DFT results

According to HSE, monoclinic CsTaI₆ (space group C2/m) has a theoretical electronic band gap of 1.86 eV.

At the revTPSS level, orthorhombic AgNiCuAl (space group Pmmm) shows a theoretical electronic band gap of 0.00 eV.

According to HSE06+D3, monoclinic C₇H₃F₂As (space group P2₁/m) (under 2 GPa) has a theoretical electronic band gap of 2.76 eV.

Experimentally, unstrained SnSe (orthorhombic GeS type, Pnma) has a band gap of 0.9 eV. According to r2SCANh, alpha-SnSe (space group Pnma) ([001] axis strained uniaxially by +0.75%) has a theoretical electronic band gap of 1.26 eV.

At the HSE level, tetragonal VTl₂F₄ (space group I4/mmm) ((110) plane strained biaxially by -3%) shows a theoretical electronic band gap of 1.29 eV.

According to r²SCAN, Sn5Pb2Si3 (space group Imm2) (+1% biaxial strain in the (001) plane, other dimensions held) has a theoretical electronic band gap of 0.00 eV.

At the BEEF-vdW level, triclinic C₁₀H₈Br₂F₂Sb₂Ni (space group P1̄) shows a theoretical electronic band gap of 0.00 eV.

At the DD-PBE0 level, orthorhombic LiCaCl₃ (space group Cmc2₁) (under +2.25% shear between [001] and [010]) shows a theoretical electronic band gap of 8.19 eV.

According to evGW0@r2SCAN, monoclinic LiC₂Se₂ (space group C2/m) has a theoretical electronic band gap of 1.32 eV.

Experimentally, Ga2O3 (R-3c) has a band gap of 5.1 eV (α, corundum). According to GW (G₀W₀@PBEsol), alpha-Ga₂O₃ (space group R3̄c) has a theoretical electronic band gap of 4.56 eV.

According to HSE, PtZrTiSe6 (space group Cm) has a theoretical electronic band gap of 1.01 eV.

At the r²SCAN level, trigonal V₂Sn₃Se₁₀ (space group P3̄m1) (under 8 GPa) shows a theoretical electronic band gap of 0.00 eV.

According to SCAN+rVV10, monoclinic Al₂W₃Ni (space group C2) (under 8 GPa) has a theoretical electronic band gap of 0.00 eV.

Measurements on Mn3Pt (cubic L1_2, Pm-3m) find a band gap of 0 eV (metallic, no gap). According to HISS, Mn3Pt (space group P63/mmc) has a theoretical electronic band gap of 0.00 eV.

At the B3LYP level, Cs2InBiI6 (space group R3) (+2.25% shear strain between [1-100] and [0001]) (remark: doubtful: the cells may differ in a second way, such as a distortion that only some of them made, so their differences needn't come from the stated change) shows a theoretical electronic band gap of 1.25 eV.

At the sX-LDA level, tetragonal SrMg₂Ir₄Si₄ (space group I4̄2m) shows a theoretical electronic band gap of 0.00 eV.

According to HSEsol, orthorhombic TaGeW₂Si₂ (space group Amm2) (under 20 GPa) has a theoretical electronic band gap of 0.00 eV.

According to r²SCAN, tetragonal Pt₆ZnSb (space group P4/mmm) ((001) plane strained biaxially by +2.4%) has a theoretical electronic band gap of 0.00 eV.

According to HSE, cubic Zn₄P₆N₁₂S (space group I4̄3m) ([111] axis strained uniaxially by -1.5%) has a theoretical electronic band gap of 5.88 eV.

At the HSE level, tetragonal Mg₂Cu₂BiSb (space group P4̄m2) shows a theoretical electronic band gap of 0.00 eV.

At the GGA-PBEsol level, Cu2HfTe3 (space group C2/m) (-2.4% uniaxial strain along [100]) shows a theoretical electronic band gap of 0.00 eV.

At the B3PW91 level, trigonal Hg₆S₅Se (space group P31m) (fixed Cd₆S₅Se cell) shows a theoretical electronic band gap of 0.73 eV.

At the HISS level, Fe2Pd3Ni3 (space group Pmmm) (-1% biaxial strain in the (001) plane) shows a theoretical electronic band gap of 0.00 eV.

According to HSE, KYHfTiO6 (space group F-43m) has a theoretical electronic band gap of 3.81 eV.